Simulation summary

When zinc-blende InP (F-43m) is calculated with MS2, the lattice constant a is 5.905 Å. Experimentally, it has a = 5.87 Å (300 K).
When Rb4Ge(P2S6)2 (C2/c) is calculated with BLYP, the lattice constant a is 13.627 Å, the lattice constant b is 8.711 Å, the lattice constant c is 25.026 Å and the cell angle β is 102.77 degrees.
When 1T-CrTe2 (No. 164) is calculated with B3LYP, the lattice constant a is 3.981 Å and the lattice constant c is 6.437 Å. Measurements on CrTe2 (P-3m1) find a = 3.79, c = 6.1 Å (1T, quoted from earlier experiment).
When BaEr2ZnO5 (Pnma) is calculated with BLYP, the lattice constant a is 12.467 Å, the lattice constant b is 5.773 Å and the lattice constant c is 7.184 Å. As measured, it has a = 7.045, b = 12.298, c = 5.694 Å (orthorhombic green phase (BaY2CuO5 type), (Pbnm setting, x-ray powder Rietveld refinement, on the paper's own axes).
We ran r²SCAN0 on L21 InZrPd2 and found that its lattice constant a is 6.551 Å. Measurements on it find a = 6.553 Å (polycrystal, powder X-ray diffraction).
When Hf3Si2 (No. 127) is calculated with r2SCAN meta-GGA, the lattice constant a is 7.002 Å and the lattice constant c is 3.663 Å. Experiment gives Hf3Si2 (P4/mbm) a = 6.988, c = 3.675 Å (X-ray diffraction).
When NaCl-type KH is calculated with optB86b-vdW, the lattice constant a is 5.617 Å. Experiment gives it a = 5.71 Å (powder, 300 K).
When fcc Cu is calculated with r2SCAN meta-GGA, the lattice constant a is 3.577 Å. In the lab, it shows a = 3.61 Å (fcc, 298 K).
We ran HSE06 hybrid DFT on ZnBi2B2O7 (No. 32) and found that its lattice constant a is 10.851 Å and its lattice constant b is 11.055 Å. Experiment gives it a = 10.823, b = 11.016, c = 4.884 Å (293 K, diffraction, on the paper's own axes).
We ran r²SCANh on columbite-type Nb2NiO6 and found that its lattice constant a is 14.033 Å, its lattice constant b is 5.678 Å and its lattice constant c is 5.004 Å. As measured, Nb2NiO6 (Pbcn) has a = 14.032, b = 5.687, c = 5.033 Å (diffraction, on the paper's own axes).
We ran DFT (PBE) on BaHgSe2 (Pmc21) and found that its lattice constant a is 4.439 Å, its lattice constant b is 15.126 Å and its lattice constant c is 7.720 Å. In experiments on it, a = 4.358, b = 14.881, c = 7.59 Å (153 K, diffraction, on the paper's own axes).
When In2BaO4 (No. 14) is calculated with DFT-LDA, the lattice constant a is 10.285 Å, the lattice constant b is 5.775 Å, the lattice constant c is 14.255 Å and the cell angle β is 109.82 degrees.
When rock-salt AgCl is calculated with SCAN, the lattice constant a is 5.528 Å. When AgCl (Fm-3m) is measured, a = 5.55 Å.
When Al2Ca3Si3O12 (No. 230) is calculated with r²SCAN0, the lattice constant a is 11.786 Å. Measurements on Al2Ca3Si3O12 (Ia-3d) find a = 11.849 Å (273 K, diffraction).
We ran vdW-DF-cx on PbTl4Te3 (No. 140) and found that its lattice constant a is 8.800 Å and its lattice constant c is 13.056 Å. Measurements on PbTl4Te3 (I4/mcm) find a = 8.856 Å (tetragonal).
We ran vdW-DF2 on L12 Pt3Co and found that its lattice constant a is 4.022 Å. As measured, it has a = 3.831 Å (Cu3Au (L1_2) type, ordered at 700 C).
We ran PBE+D3 on SnZrS3 (No. 62) and found that its lattice constant a is 9.146 Å, its lattice constant b is 3.709 Å and its lattice constant c is 13.594 Å. In experiments on it, a = 9.188, b = 3.717, c = 13.839 Å (diffraction, on the paper's own axes).
We ran revTPSS on Fe2As (No. 129) and found that its lattice constant a is 3.513 Å and its lattice constant c is 5.955 Å. Experiment gives it a = 3.628, c = 5.978 Å (295 K, powder X-ray diffraction).
We ran revPBE on BiO(IO3) (Pca21) and found that its lattice constant a is 5.863 Å, its lattice constant b is 11.578 Å and its lattice constant c is 5.927 Å. As measured, it has a = 5.658, b = 11.039, c = 5.748 Å (296 K, diffraction, on the paper's own axes).
When famatinite-type Cu3SbSe4 is calculated with DFT (PBE), the lattice constant a is 5.732 Å and the lattice constant c is 11.414 Å. Measurements on it find a = 5.654 Å.
We ran r²SCAN+D3 on CuSr2O2Br2 (No. 139) and found that its lattice constant a is 3.969 Å and its lattice constant c is 17.293 Å. Measurements on it find a = 3.991, c = 17.136 Å (single crystal, single-crystal X-ray diffraction).
When empressite (AgTe) is calculated with revTPSS (remark: it relaxed far from the starting structure), the lattice constant a is 20.125 Å, the lattice constant b is 8.798 Å and the lattice constant c is 4.434 Å. Measurements on AgTe (Pnma) find a = 20.1, b = 8.882, c = 4.614 Å (diffraction, on the paper's own axes).
We ran r²SCAN+rVV10 on ZnNa2Ge2S6 (No. 9) and found that its lattice constant a is 7.207 Å, its lattice constant b is 12.308 Å, its lattice constant c is 11.419 Å and its cell angle β is 99.85 degrees.
We ran HSE06 hybrid DFT on SnPtHf (No. 216) and found that its lattice constant a is 6.324 Å. Experimentally, it has a = 6.31 Å (diffraction).